First-principles data

Compound	Space group	System	observed	Theory	Remark	Calculated smallest direct gap [eV]
SnTiMn₂O₆	R3	-	-	PBE+U	-	1.803
GeSi2	I-4m2	+1% biaxial strain in the (001) plane, other dimensions held	-	GGA-PBEsol	-	0.456
CaAs2O6	P-31m	-	-	HSE06@PBE	-	5.321
Ge₂SSe	Pmn2₁	at 4.5 GPa	Ge2SSe (alloy, Pnma) at ambient pressure: smallest direct gap 1.38 eV (polarised absorption and photoreflectance)	WC	-	0.871
AlYBi₂O₆	P4/mmm	-	-	HSEsol	-	0.689
ZnCdS₂	P4̄m2	on the lattice of CdZnSe2	-	TASK	-	2.639
Sr₂KAsI₂	P6̄m2	-	-	GW (G0W0@LDA)	-	1.592
AlScLa₂O₆	P4/mmm	-	-	GGA-PBE	-	2.956
Sb₂S₃	R3̄m	+1% biaxial strain in the (0001) plane	unstrained Sb2S3 (Pnma): smallest direct gap 1.72 eV (single crystal, optical absorption)	DFT-LDA	doubtful: the gap is so narrow that the bands may be crossed or inverted	0.075
WMoS4	P-6m2	+0.5% biaxial strain in the (0001) plane	unstrained WMoS4 (alloy, P63/mmc): smallest direct gap 1.85 eV (photoluminescence)	PBE0@PBE	-	2.860
SnSiO₄	P2	+1% uniaxial strain along [010]	-	r²SCAN	-	2.873
SiGe	Pm	+2% biaxial strain in the (001) plane, other dimensions held	-	GGA-PBEsol	doubtful: the gap is so narrow that the bands may be crossed or inverted	0.105
Na₂Te	P6₃/mmc	at 0.5 GPa	-	DFT-LDA	-	0.806
B3 AlSb	-	-	smallest direct gap 2.3 eV (zincblende, 0 K, at zone centre)	PBE0	-	2.990
BiKO₂	R3̄m	at 10 GPa	-	GGA-PBEsol	-	1.618
FeB2	Pnma	+1% biaxial strain in the (010) plane	-	GGA-PBEsol	-	0.569
GaInO₃	R3c	+2% biaxial strain in the (10-10) plane	unstrained GaInO3 (β-Ga2O3 type, C2/m): band gap 3.3 eV (approximate)	PBE+D3(BJ)	-	1.622
NbTaO₅	P2₁/m	-	-	HSE06@PBE	-	4.647
Zn₂CdMgO₄	Amm2	+2.4% biaxial strain in the (001) plane	-	GGA-PBE	-	0.754
In2Si2O7	C2/m	+1% biaxial strain in the (001) plane	-	HSE06@PBE	-	4.612
HfO2	P42/nmc	at 9 GPa	HfO2 (phase not stated) at ambient pressure: smallest direct gap 5.9 eV	GW (G0W0@PBE)	-	6.521
ScInAl2O6	P-3m1	at 6 GPa	-	TPSS	-	3.449
Sr2NCl	R-3m	-4.5% biaxial strain in the (0001) plane	-	WC	-	1.766
ZrHfSrBaO₆	F4̄3m	-	-	GGA-PBE	-	3.325